formula & space group & system & method & calculated Eg (direct) [eV] & experimental value \\
\hline
rhombohedral CaMgO2 & R-3m & - & GW (G₀W₀@PBE) & 6.410 & - \\
trigonal In3ScN4 & P3m1 & - & HSE06 hybrid DFT & 1.596 & - \\
zinc-blende beryllium sulfide & F-43m & under 9 GPa & HSE06 hybrid DFT & 6.834 & - \\
trigonal GeSSe & P3m1 & -1.5% uniaxial strain parallel to [0001] & HSE06 hybrid DFT & 1.460 & - \\
rhombohedral NaNCO & R3m & under 7.5 GPa & GGA-PBEsol & 4.741 & - \\
diamond (carbon) & - & +1.6% (001) biaxial strain, out-of-plane dimension fixed & PBE0 & 7.374 & unstrained C (diamond, Fd-3m): smallest direct gap 7.3 eV \\
B1 strontium sulfide & - & - & GW (G₀W₀@LDA) & 4.606 & smallest direct gap 4.83 eV (NaCl structure, 2 K, at X) \\
NiAs-type magnesium selenide & - & - & GGA-PBEsol & 2.355 & MgSe (zinc blende, F-43m): band gap 4.05 eV (300 K) \\
cuprite cuprous oxide & - & +1% (001) biaxial strain, out-of-plane dimension fixed & HSEsol & 2.007 & unstrained Cu2O (Pn-3m): band gap 2.2 eV (0 K) \\
Cs2AgSbCl6 double perovskite & Fm-3m & at 2 GPa & r2SCAN meta-GGA & 2.644 & - \\
zinc-blende InP & F-43m & -2.4% uniaxial strain along [110] & HSE06@PBE & 1.266 & unstrained InP (sphalerite, F-43m): band gap 1.35 eV (at Γ) \\
rock-salt magnesium sulfide & Fm-3m & under 5 GPa & GW (G₀W₀@PBE) & 5.780 & - \\
tetragonal SnGeSi4 & I-4m2 & (001) in-plane biaxial strain of +1.5% & DFT-LDA & 0.211 & - \\
GaAl2BN4 & I-42m & +1.6% biaxial strain in the (100) plane & revTPSS & 2.962 & - \\
rock-salt calcium oxide & Fm-3m & +1.6% uniaxial deformation along [111], cell otherwise fixed & GGA-PBE & 4.050 & unstrained CaO (NaCl structure, Fm-3m): smallest direct gap 6.88 eV (2 K, at X) \\
wurtzite cadmium sulfide & - & - & PBE+D3(BJ) & 1.378 & band gap 2.58 eV (at 1.3 K) \\